Simulation summary

Crystal & Space group & Case & Theory & Computed band-gap energy [eV] & experimental value \\
\hline
monoclinic CsCu₂Cl₂I & #11 & - & HSE & 3.5 & - \\
hcp Ag & - & - & HISS & 0.0 & Ag (Fm-3m): band gap 0 eV (a metal, no gap) \\
monoclinic LaGdTa₂O₈ & #3 & periodic 1/1 multilayer & HSE & 5.5 & - \\
rhombohedral MgZnC & #166 & periodic 4/4 multilayer & HSE & 1.0 & - \\
Sb₂S₂Te & - & two-dimensional crystal & TASK & 1.6 & - \\
monoclinic Rh₂BiSbS₂ & #4 & periodic 2/2 multilayer & HSE & 1.1 & - \\
D019 WIr₃ & - & - & LDA & 0.0 & - \\
trigonal ZrTaSeTe₃ & #156 & - & HSE06+D3(BJ) & 0.0 & - \\